Calculated properties

DFT-r2SCAN predicts that RhIn$_{3}$K$_{3}$O$_{8}$ (space group R-3m) has an average electron effective mass of 2.60 m_e. DFT-r2SCAN gives PaLi$_{5}$S$_{5}$ (space group C2/m) an average electron effective mass of 8.20 m_e. r2SCAN+rVV10 predicts that TaCuF$_{6}$ (space group C2/m) has an average electron effective mass of 5.40 m_e. r2SCAN+rVV10 gives AcPmS$_{3}$ (space group Pnma) an average electron effective mass of 0.44 m_e. DFT-r2SCAN predicts that LuBaLiS$_{3}$ (space group Cmcm) has an average electron effective mass of 0.47 m_e. DFT-r2SCAN predicts that PdHgP$_{2}$O$_{7}$ (space group C2/c) has an average electron effective mass of 1.80 m_e. r2SCAN+U+rVV10 gives Mn$_{2}$RbCs$_{2}$Br$_{7}$ (space group I4/mmm) an average electron effective mass of 0.43 m_e. r2SCAN+U predicts that MgVSiO5 (space group P1) has an average electron effective mass of 4.90 m_e. DFT-r2SCAN predicts that Cr$_{2}$YCsO$_{8}$ (space group P-3m1) has an average electron effective mass of 2.10 m_e. DFT-r2SCAN gives BaNb3O7N (space group Cm) an average electron effective mass of 1.20 m_e. DFT-r2SCAN predicts that UThNa$_{2}$N$_{4}$ (space group P2/m) has an average electron effective mass of 5.90 m_e. r2SCAN+rVV10 gives NpK$_{2}$GeS$_{4}$ (space group P2/m) an average electron effective mass of 8.60 m_e. DFT-r2SCAN predicts that Ba2InF8 (space group P-1) has an average electron effective mass of 47.00 m_e. r2SCAN+rVV10 gives C$_{12}$H$_{18}$F$_{4}$O$_{6}$ (space group P2$_{1}$2$_{1}$2) an average electron effective mass of 7.60 m_e. r2SCAN+rVV10 predicts that AlLiS$_{3}$O$_{6}$Cl$_{4}$ (space group Pnma) has an average electron effective mass of 15.00 m_e. DFT-r2SCAN predicts that EuLi$_{2}$GeS$_{4}$ (space group I-42m) has an average electron effective mass of 0.48 m_e. r2SCAN+rVV10 gives CrBiSe$_{3}$ (space group P2$_{1}$/m) an average electron effective mass of 0.56 m_e. r2SCAN+rVV10 predicts that ScLi$_{2}$Cs$_{3}$Br$_{8}$ (space group P-3m1) has an average electron effective mass of 6.10 m_e. r2SCAN+rVV10 gives CuTe$_{2}$Br (space group P2$_{1}$/c) an average electron effective mass of 0.77 m_e. r2SCAN+U predicts that VTaAlO$_{6}$ (space group P4$_{2}$nm) has an average electron effective mass of 12.00 m_e. r2SCAN+rVV10 predicts that γ-InSe (space group R3m) has an average electron effective mass of 0.12 m_e. In the lab, it shows an electron mass of 0.138 m_e (gamma polytype, rhombohedral, in the basal plane, cyclotron mass measurement). DFT-r2SCAN gives PtLa$_{2}$KO$_{5}$ (space group P4/mbm) an average electron effective mass of 8.70 m_e. DFT-r2SCAN predicts that IrHgF$_{6}$ (space group R-3) has an average electron effective mass of 33.00 m_e. r2SCAN+U predicts that MoPaLiO$_{4}$ (space group C2/m) has an average electron effective mass of 5.70 m_e. DFT-r2SCAN predicts that Al$_{3}$TlCs$_{2}$F$_{12}$ (space group R-3m) has an average electron effective mass of 1.90 m_e. r2SCAN+rVV10 predicts that Ca$_{2}$KCs$_{2}$Cl$_{7}$ (space group I4/mmm) has an average electron effective mass of 0.46 m_e. DFT-r2SCAN predicts that MgNa$_{3}$HP$_{2}$O$_{8}$ (space group P-1) has an average electron effective mass of 0.50 m_e. r2SCAN+U+rVV10 predicts that Rb2MoBr5Cl (space group Fmm2) has an average electron effective mass of 1.40 m_e. r2SCAN+rVV10 gives HPO3 (space group P21/c) an average electron effective mass of 0.57 m_e. DFT-r2SCAN gives RhInZnO$_{4}$ (space group Imma) an average electron effective mass of 0.53 m_e. r2SCAN+rVV10 gives CsNaSr2Cl6 (space group R3, No. 146) an average electron effective mass of 0.46 m_e. DFT-r2SCAN predicts that Ag$_{2}$K$_{2}$TeO$_{6}$ (space group C2/m) has an average electron effective mass of 8.10 m_e.